Hg₂SnPb₂Se₅ (space group R3m); r2SCAN; mean atomic volume: 26.6 Å³ per atom
C₄H₇BrINS₂ (space group Cc); r2SCAN+D3(BJ); mean atomic volume: 13.9 Å³ per atom [measured: volume 14.56 Å³/atom (293 K, diffraction)]